First-principles data

| formula | space group | case | theory | remark | result | lab value |
|---|---|---|---|---|---|---|
| Sr3CaPd | Cm | - | r2SCAN, with independent particles | - | k_film(193 nm) 0.98; film refractive index at 193 nm 0.92; film thickness required to reach an optical density of 3 at 193 nm 114 nm | - |
| TlSnSe₃ | #2 | - | Boltzmann equation in r2SCAN+rVV10 | - | mean relative phonon linewidth at room temperature (BTE, r2SCAN) 27.90 % | - |
| AuCu3-type ThSn₃ | #221 | - | r2SCAN+rVV10 | - | average volume per atom 26.3 Å³/atom | volume 26.31 Å³/atom (diffraction) |
| SrGaGeH | P3m1 | - | HSE06 with spin-orbit coupling where it matters, over all directions | - | effective mass of electrons 0.27 m0 | - |
| CsSbSe₂ | #14 | - | r2SCAN+rVV10 | - | ρ 4.87 g/cm3; formation energy ΔEcp relative to the most competing phases -19 meV/atom; E_coh 3.09 eV/atom | density 4.92 g/cm³ (direct density measurement) |
| MnTe | F-43m | (111) surface | DFT-r2SCAN | may be polar | specific surface energy 0.50 J m-2 | - |
| Fe2CrAl | F-43m | (210) surface | DFT-r2SCAN | - | specific surface energy 2.23 J m-2 | - |
| Cu₂HgSiSeS₃ | #8 | - | r2SCANh, of the electrons alone, at long wavelengths | - | birefringence 0.164; n 2.762 | - |
| CaSi2O5 | Pbam | - | r2SCAN with independent particles and HSE06's gap, at long wavelengths | - | long-wavelength birefringence in the independent-particle approximation 0.031; static refractive index in the independent-particle approximation 1.75 | - |
| Hg2ZnS3 | Cmc21 | - | an optimally tuned hybrid (PBE-based) | - | tuned short-range Fock exchange fraction α 24.9 %; Wannier spread Ω of the orbital used for tuning 2.27 Å² | - |
| BaY₂O₄ | #62 | - | DFT-r2SCAN | without LO-TO splitting | ω_max(Γ) 573 1/cm | - |
| ordered CaHg₀.₅Zn₀.₅Se₂ | #121 | - | r2SCAN+rVV10 | - | enthalpy of formation -1.20 eV/atom | - |
| TlGdMo2O8 | Pbcn | - | derived from Berry phases for the Born charges (r2SCAN+U) | - | largest principal component of the Born dynamical charge on molybdenum 5.26 e | - |
| Ca(SH)Br | #186 | - | an optimally tuned hybrid with spin-orbit coupling | - | calculated band gap 6.95 eV | - |
| IrBi₂ | #58 | - | r2SCAN+rVV10 | - | enthalpy of formation -0.03 eV/atom | - |
| Nb₃Pd(113) surface | #65 | - | DFT-r2SCAN | - | vacuum work function 4.30 eV | - |